| compound | symmetry | system | method | volume [Å³/atom] | measured |
|---|---|---|---|---|---|
| VSO4 | Cmcm | - | r2SCAN+U | 11.6 | - |
| CsRbCaSi4 | P21/m | - | r2SCAN | 31.0 | - |
| hexagonal LiYGe | P-62m | - | r2SCAN | 20.5 | - |
| CaTe2 | Pnnm | - | PBE | 37.7 | - |
| hexagonal ScRh2Al3 | P6/mmm | - | r2SCAN | 16.3 | - |
| Cs2CoH5 | Fmm2 | - | r2SCAN | 21.6 | - |
| Li2Al2SeS3 | Pc | - | r2SCAN | 20.7 | - |
| monoclinic Lu2MnCrO7 | C2 | - | r2SCAN+U | 10.9 | - |
| NaLiSe | Pnma | - | r2SCAN+rVV10 | 19.2 | - |
| tetragonal UOsIrSi2 | P4/nmm | - | r2SCAN | 16.8 | - |
| orthorhombic POCl3 | Pnma | - | r2SCAN+D4 | 24.2 | - |
| orthorhombic Cs2NiO3 | Cmcm | non-spin-polarized | r2SCAN | 22.8 | - |
| triclinic Co4F15 | P1 | - | r2SCAN+U | 11.6 | - |
| Zn4TlP3 | P4/mmm | - | r2SCAN | 19.9 | - |
| tetragonal LuIrC | P42/mmc | - | rev-vdW-DF2 | 15.4 | - |
| triclinic Mn2MoF7 | P-1 | - | r2SCAN+U | 13.3 | - |
| monoclinic La2Cd7In2Bi9 | Cm | non-spin-polarized | r2SCAN | 33.7 | - |
| AgBi3S5 | C2/m | - | r2SCAN | 25.0 | volume 24.46 Å³/atom (diffraction) |
| monoclinic Na6Ni3O10 | C2/m | - | r2SCAN | 10.8 | - |
| orthorhombic Ag2Fe3O2F7 | Ima2 | - | r2SCAN+U | 12.8 | - |
| rhombohedral MnMo2O7 | R-3 | - | r2SCAN+U | 19.6 | - |
| Li5NiSb2 | Pmmn | - | r2SCAN | 18.3 | - |
| rhombohedral Rb3Ru2O8 | R-3m | - | r2SCAN | 18.5 | - |
| monoclinic Cu2IO6 | C2 | - | r2SCAN+rVV10 | 10.6 | - |
| tetragonal ThRhIrZn | P4/nmm | - | r2SCAN | 18.4 | - |
| monoclinic KInP | C2/m | - | r2SCAN+rVV10 | 26.6 | - |
| CsRbIn2F6 | I-4 | - | r2SCAN | 20.1 | - |
| tetragonal NaBeP | P4/nmm | - | HSEsol | 15.4 | - |
| HgSnSe2 | R-3m | - | r2SCAN+rVV10 | 27.7 | - |
| cubic Rb6TaNbSe8 | F-43m | - | HSE06 | 74.0 | - |
| rhombohedral MnFe2HfO6 | R3 | - | r2SCAN+U | 11.1 | - |
| orthorhombic Au6SBr2 | Pmm2 | - | r2SCAN+rVV10 | 23.4 | - |